First-principles data

compound; space group; system; measured; functional; remark; result
ScHf2ZrN4; P2/m; -; -; optB88-vdW; -; density of states within about 0.4 eV of the Fermi level 0.289 states/eV per atom
Ca2Co4Ge3P; P4mm; -; -; HSE06 hybrid DFT; -; "density of states within about 0.4 eV of the Fermi level 0.276 states/eV per atom; spin polarisation near the Fermi level 8.03 %; largest spin moment on one atom 1.275 μB"
wurtzite-stannite Cu2CdSiS4; -; Ca at the Cu position, 1 in 8; -; PET-OMat-S (machine-learned potential); -; substitution energy -1.99 eV
Tl2PtCl5Br; I4mm; neutral H interstitial defect, 36-atom cell, from the pure elements; -; HSE06 hybrid DFT; -; defect formation energy 0.43 eV
Ga3N2P; R3; -; -; r2SCAN meta-GGA; -; "lattice constant a 5.909 Å; lattice constant c 16.79 Å"
Nb2W2Mo(010) slab; Fmm2; 6.8 Å film; -; BEEF-vdW; -; work function 4.88 eV
SnGe2(001) slab; Imma; 12.0 Å film, hydrogen-capped; -; MACE-MPA-0 (machine-learned potential); -; surface energy relative to the bulk and H2 molecules 0.509 J/m²
ordered Si0.5Sn0.5; Fmmm; neutral H interstitial defect, 32-atom cell; -; HISS; -; density of states within about 0.4 eV of the Fermi level 0.152 states/eV per atom
GeBiGaTe4; C2/m; -; -; r2SCAN+SOC; -; calculated band gap 0.00 eV
SnCd2HgSe4; I-4; -; -; PET-MAD-S 1.6 (machine-learned potential); -; "highest zone-centre vibration of the computed cell 172.4 cm⁻¹; energy of mixing from SnHg3Se4 and SnCd3Se4 in the I-42m structure 1.183 meV/atom"
ordered SnSe0.75S0.25; Cm; -; -; mBEEF; -; "onset of strong absorption (10 per μm) 1.198 eV; reflectance at 589 nm 54.95 %; refractive index at 589 nm 4.754; extinction coefficient at 589 nm 3.017; refractive index at 193 nm 0.964; extinction coefficient at 193 nm 1.932"
Cs2NbCl4Br2; I4/mmm; -; -; DFT (PBEsol); -; "elastic constant C33 17.17 GPa; elastic constant C44 7.70 GPa; highest zone-centre vibration of the computed cell 312.1 cm⁻¹; Poisson's ratio (Hill average) 0.271; longitudinal speed of sound in a polycrystal 2.291 km/s; transverse speed of sound in a polycrystal 1.284 km/s"
HfZrPd12In2; I4/mmm; -; -; HSE12; -; "density of states within about 0.4 eV of the Fermi level 0.160 states/eV per atom; energy of mixing from HfPd6In and ZrPd6In in the P4/mmm structure -0.105 meV/atom"
CaNi4Sn2(101) slab; I4/mcm; 5.4 Å film; -; DFT-LDA; -; work function 3.94 eV
La2Pd4InSi3; P-4m2; neutral La monovacancy, 30-atom cell, from the pure elements; -; DFT (PBEsol); -; defect formation energy 4.35 eV
V6RhCu; Pm-3; neutral Rh monovacancy, 32-atom cell; -; DFT (PBEsol); -; density of states within about 0.4 eV of the Fermi level 1.193 states/eV per atom
SrMg5In2; Immm; -; -; r2SCAN+D3(BJ); -; density of states within about 0.2 eV of the Fermi level 0.361 states/eV per atom
ordered Zr0.5Ti0.5Te2; C2/m; 2D sheet, 2 layers; -; vdW-DF3-opt2; -; calculated band gap 0.00 eV
Sr5Pt2Sn; I4/mcm; -; -; PET-OMat-S (machine-learned potential); -; energy of formation -0.71 eV per atom
Hf2TaIr; P4/mmm; Pt substituting for Ir, 1 in 8; -; r2SCAN meta-GGA; -; density of states within about 0.4 eV of the Fermi level 0.783 states/eV per atom
CoPt3Ni2; C2/m; (100) surface, 6.5 Å film; -; r2SCAN meta-GGA; -; surface energy 1.66 J/m²
RhPt2Bi4; C2/m; -; -; r2SCAN+D3(BJ)-ATM; doubtful: it includes the strain energy of another functional's geometry; energy of formation -0.26 eV per atom
Sr5Zn6; Cmmm; neutral Zn vacancy (site 2 of 3), 33-atom cell; -; HSE06 hybrid DFT; -; density of states within about 0.4 eV of the Fermi level 0.714 states/eV per atom
Ir5Al6; C2/m; Cd at the Al position (12-fold site), 1 in 18; -; r2SCAN meta-GGA; -; density of states within about 0.4 eV of the Fermi level 0.239 states/eV per atom
Co2C; Pnnm; -; volume = 9.38 Å³/atom (diffraction); DFT (PBEsol); -; volume 8.8 Å³ per atom
Y2Au2Pb; P4_2/mnm; -; -; PET-OMat-S (machine-learned potential); -; "elastic constant C44 30.83 GPa; Poisson's ratio (Hill average) 0.332; longitudinal speed of sound in a polycrystal 3.129 km/s; transverse speed of sound in a polycrystal 1.569 km/s; elastic Debye temperature 180.7 K"
LiSrCrF6; P312; neutral F monovacancy, 27-atom cell; -; r2SCAN meta-GGA; -; net spin moment of the cell 10 μB
PdCu4; I4/m; -; PdCu4 (P42/m): volume = 12.44 Å³/atom (diffraction); r2SCAN meta-GGA; -; volume 12.2 Å³ per atom
MoPt5(10-10) slab; P-62m; 12.4 Å film; -; DFT (PBEsol); -; density of states within about 0.2 eV of the Fermi level 1.109 states/eV per atom
Ta5Cr(100) slab; C2/m; 9.7 Å film; -; DFT-LDA; doubtful: it includes the strain energy of another functional's geometry; surface energy 2.75 J/m²
CoNi3Mn4; Im-3m; -; -; rMS-RPBEl; doubtful: it includes the strain energy of another functional's geometry; energy of formation -0.22 eV per atom
Sc2Co3Al; R-3m; Cd at the Al position, 1 in 4; -; DFT-LDA; doubtful: the result may owe much to the strain of another method's geometry; "spin polarisation near the Fermi level -36.45 %; net spin moment of the cell 8.582 μB; largest spin moment on one atom 0.837 μB"